- tetragonal Ru3CuAl4 (space group P4/mmm), Zn_Al, x_Zn = 12.5%: rMS-RPBEl D(E) averaged from about 0.4 eV below to about 0.4 eV above EF 0.473 states/eV per atom
- triclinic PtPd8As2 (space group P-1), neutral V_As, 33-atom supercell: DFT-PBEsol D(E) averaged from about 0.4 eV below to about 0.4 eV above EF 0.797 states/eV per atom
- Ti2VSe6 (space group C2/m), sheet, 1 layer: r2SCAN+D3(BJ) (remark: doubtful: it includes the strain energy of another functional's geometry) formation energy -1.04 eV/atom
- trigonal Ca2Pd6Ge3 (space group P31m), neutral Pd_Ge, vs. pure elements, 33 atoms/cell: hybrid DFT (HSE06) (remark: doubtful: it includes the strain energy of another functional's geometry) E_f 1.24 eV
- tetragonal ordered YOBr0.5I0.5 (space group P4mm): r2SCAN+D3(BJ)-ATM computed minimum direct band gap 4.269 eV
- rhombohedral ordered Hf0.5Zr3.5V3Fe3W2 (space group R3m): DFT (r2SCAN) computed bandgap energy 0.00 eV
- Cd4Hg3ZnS8 (space group Pm): DFT-PBEsol computed largest eigenvalue gap in the neighborhood of the Fermi level 0.396 eV, computed energy gap between occupied and unoccupied states 0.396 eV
- IrAsSe (space group P213): HLE16 E_onset (α = 10 μm⁻¹) 1.704 eV, R(589 nm) 56.65 %, RI at 589 nm 5.928, extinction coefficient at 589 nm 2.589, RI at 193 nm 1.303, extinction coefficient at 193 nm 1.724
- monoclinic Pt3S3TeSe2 (space group Cm): rVV10 formation energy -0.38 eV/atom
- tetragonal Cu2CdGeTe4 (space group I-42m), Bi_Cd, 1/4 substitution: TASK computed energy gap between occupied and unoccupied states 0.000 eV
- monoclinic IrRh2Co4 (space group C2/m): DFT (LDA) net magnetic moment μ 0.87 Bohr magnetons per atom
- orthorhombic molybdenum trioxide: rVV10 a-axis length 14.11 angstrom, unit-cell parameter b 3.716 angstrom, unit cell dimension c 3.944 angstrom [experiment: a = 3.962, b = 13.86, c = 3.697 Å (alpha, orthorhombic layered, powder, Pbnm setting, diffraction, on the paper's own axes)]
- monoclinic ordered W0.5Mo0.5P1.25As0.75 (space group Cm), neutral V_P (next to 2 Mo, 1 P and 2 W), 36-atom supercell: DFT-PBEsol D(E) averaged from about 0.4 eV below to about 0.4 eV above EF 0.360 states/eV per atom
- orthorhombic AgSbSe (space group Pnma): DFT (r2SCAN) a-axis length 12.84 angstrom, unit-cell parameter b 4.332 angstrom, unit cell dimension c 6.363 angstrom, calculated density 5.792 g/cm3, average nearest-neighbor distance ⟨dNN⟩ 2.596 angstrom, mean bond length at the Sb site for 4-fold coordination 2.787 angstrom
- trigonal KCdSbCl6 (space group P312), (11-20) surface, slab thickness = 3.4 Å: DFT (r2SCAN) surface energy 0.22 J/m2
- orthorhombic Mg2SnZnO4 (space group Pmm2), Cu_Zn, 1/4 substitution: r2SCAN+D3(BJ) net μ_spin per cell 1 μB, largest local spin magnetic moment μ_spin 0.515 μB
- monoclinic PtNiS4 (space group P2/m): r2SCAN+D3(BJ) D(E) averaged from about 0.2 eV below to about 0.2 eV above EF 0.270 states/eV per atom
- B2 VRu (space group Pm-3m), Sc substituting for V, 1 in 16: hybrid DFT (HSE06) (remark: doubtful: it includes the strain energy of another functional's geometry) substitutional energy -1.20 eV
- tetragonal RuIrCuAl (space group P4mm), (1 1 0) surface, slab thickness = 10.1 Å: vdW-DF-cx vacuum work function 5.01 eV
- La3RhAu, (110)-oriented film, film thickness ~12 Å, plane indexed on the ordered lattice, Lu replacing the outermost La atoms: HSE12 vacuum work function 3.04 eV
- tetragonal Ni4Au3 (space group I4/mmm), (0 0 1) surface, slab thickness = 12.1 Å: DFT-PBEsol net magnetic moment μ 0.32 Bohr magnetons per atom
- Rb2CdSnCl6 (space group R-3), Ba substituting for Rb, 1 in 8: DFT (r2SCAN) computed largest eigenvalue gap in the neighborhood of the Fermi level 2.538 eV, computed energy gap between occupied and unoccupied states 0.000 eV
- Bi2O3 (space group Pbcn), neutral He interstitial, 40-atom cell, Bi-rich: rMS-RPBEl (remark: doubtful: it includes the strain energy of another functional's geometry) E_f 0.99 eV
- Ca3In4Ge2 (space group P31m), neutral In vacancy (9-fold site), 27-atom cell: DFT-PBEsol D(E) averaged from about 0.4 eV below to about 0.4 eV above EF 0.355 states/eV per atom